Calculated properties

| compound | space group | system | functional | remark | result | experimental value |
|---|---|---|---|---|---|---|
| wurtzite SiGe | P63mc | -4.5% uniaxial strain along [11-20] | PW91 | - | lowest optical phonon at the zone centre (negative if imaginary) 68.20 cm⁻¹ | - |
| rock salt AgCl | - | +3% biaxial strain in the (110) plane | vdW-DF | - | volume 24.6 Å³/atom | unstrained AgCl (Fm-3m): volume 21.33 Å³/atom (diffraction) |
| TaIr3 | Pm-3m | on the lattice of HfIr3 | DFT-PBEsol | - | lowest optical phonon at the zone centre (negative if imaginary) 117.7 cm⁻¹ | - |
| Hg2SSe | Amm2 | - | DFT (LDA) | doubtful: it includes the strain energy of another functional's geometry | formation energy -0.04 eV/atom | - |